Computed values

A gold-on-cobalt substitution in Mo2Rh3Co3 in P-6m2, No. 187 (on 1 of 9 sublattice sites) was studied in r2SCAN, where its density of states within about 0.4 eV of the Fermi level equals 0.694 states/eV per atom, its spin polarisation near the Fermi level equals 3.24 %, its net spin moment of the cell equals 10.79 μB and its largest spin moment on one atom equals 1.691 μB.
Sc3In2AlN6 in P-3m1, No. 164 was studied in HSE06, where its calculated widest gap near the Fermi level equals 2.678 eV and its calculated gap between filled and empty levels equals 2.678 eV.
Within r2SCAN, Sr3Ca3HfO8 in C2/m, No. 12 is found to have a bulk modulus of 101 GPa.
Within r2SCAN+rVV10, Sn4Bi2P(10-11) surface in R-3m, No. 166 (t_film = 3.7 Å) is found to have a work function of 4.3 eV.
Within HSE06, LaAlSiO5 in C2/c is found to have a calculated band gap of 6.9 eV.
Within HSE06, a tin-on-indium substitution (site 2 of 2) in In2GaAs3 in R3, No. 146 (on 1 of 8 sublattice sites) (remark: doubtful: it includes the strain energy of another functional's geometry) is found to have a substitution energy of 1.2 eV.
A neutral strontium monovacancy in Sr2CoCuP2 in P-6m2, No. 187 (24-atom cell, μi = μi(pure element)) was studied in optB88-vdW (remark: doubtful: it includes the strain energy of another functional's geometry), where its defect formation energy equals 3.5 eV.
Within TPSS, a barium-on-rubidium substitution in RbYS2 in R-3m, No. 166 (on 1 of 7 sublattice sites) is found to have a calculated widest gap near the Fermi level of 2.326 eV and a calculated gap between filled and empty levels of 0.000 eV. In the lab, RbYS2 (R-3m) shows a band gap of 4.04 eV (doped, band edge in photoluminescence excitation).
AcZnPO(100) surface in P4/nmm, No. 129 (t_film = 14.3 Å) was studied in HSE06, where its ionization energy equals 4.1 eV.
Within LDA, a neutral Te vacancy (site 2 of 5) in a sheet of BiSb3SeTe5 (20-atom cell) (remark: doubtful) is found to have an electron affinity of 4.5 eV.
Ca2BiSbO6 in R-3, No. 148 was studied in optB88-vdW, where its calculated widest gap near the Fermi level equals 2.686 eV and its calculated gap between filled and empty levels equals 2.686 eV.
A neutral barium monovacancy in Ba2CdSe2F2 in P-4m2, No. 115 (28-atom cell, μi = μi(pure element)) was studied in HSE06 (remark: doubtful: it includes the strain energy of another functional's geometry), where its defect formation energy equals 7.9 eV.
A neutral arsenic-on-copper antisite defect (5-fold site) in Ba2AgCu3As4 in P-4m2, No. 115 (30-atom cell, μi = μi(pure element)) was studied in vdW-DF2 (remark: doubtful: it includes the strain energy of another functional's geometry), where its defect formation energy equals 1.7 eV.
Within r2SCAN, Lu4Te2SeS in P2/m is found to have an energy of formation of -1.6 eV/atom.
Ti2CuAl3 in P6_3/mmc, No. 194 was studied in PBEsol+DMFT, where its largest lasting moment of a d shell in the paramagnet equals 0.383 μB and its largest instantaneous moment of a d shell equals 1.687 μB.
Within PBEsol, a gallium-on-platinum substitution in Y4PtAl3 in Pmm2, No. 25 (on 1 of 4 sublattice sites) is found to have a substitution energy of 1.2 eV.